Within r2SCAN meta-GGA, NaGdSe2 [R-3m] is found to have a cell volume per atom of 26.1 Å³ per atom.
La2Co7 [R-3m] was studied in r2SCAN meta-GGA, where its cell volume per atom equals 15.4 Å³ per atom.
Within r2SCAN+rVV10, Ba2ZrO4 [I4/mmm] is found to have a cell volume per atom of 16.9 Å³ per atom.
Within PBE0, barium hexafluorohafnate (BaHfF6) [Cmme] is found to have a cell volume per atom of 15.1 Å³ per atom.
Within r2SCAN+U, Sr2VWO6 [I4/m] is found to have a cell volume per atom of 12.3 Å³ per atom.
In the lab, Li2AgSn (Fm-3m) shows a volume of 17.68 Å³/atom (diffraction). Within r2SCAN meta-GGA, Li2AgSn [Fm-3m] is found to have a cell volume per atom of 17.0 Å³ per atom.
LuIrBe [P63/mmc] was studied in DFT (PBEsol), where its cell volume per atom equals 16.2 Å³ per atom.
When P4O7 (P21/c) is measured, the volume is 15.12 Å³/atom (diffraction). Within r2SCAN+D4, P4O7 [Cc] is found to have a cell volume per atom of 14.5 Å³ per atom.